Simulation summary

crystal  space group  theory  remark  result  expt.
CrMn2ScN  P4/mmm, tetragonal  LDA  -  density of states N(E) averaged over approximately E_F ± 0.2 eV 1.066 states/eV per atom; spin polarisation near the Fermi level -3.35 %; largest single-site spin moment (m_max) 0.984 Bohr magnetons  -
Co2NCl  P3m1, trigonal  PBE  doubtful  net magnetization 0.28 μ_B/atom  -
Ni  Fm-3m  PBE  -  C12 158.3 GPa; C44 128.3 GPa; largest single-site spin moment (m_max) 0.627 Bohr magnetons; Voigt-Reuss-Hill Poisson ratio ν_VRH 0.296; longitudinal wave velocity of the polycrystalline aggregate 5.984 km s⁻¹; transverse wave speed c_T in a polycrystalline solid 3.223 km s⁻¹  C12 147.3 GPa (single crystal, 293 K, adiabatic), C44 124.7 GPa (cubic, single crystal, 298 K), ordered moment 0.6 μB (for Ni, reduced to saturation at 0 K), Poisson's ratio 0.31 (fcc), longitudinal speed of sound 6040 m/s (298 K), transverse speed of sound 3 km/s (isotropic)
Ta2WSi6  C222, orthorhombic  PBE  -  density of states N(E) averaged over approximately E_F ± 0.2 eV 0.292 states/eV per atom  -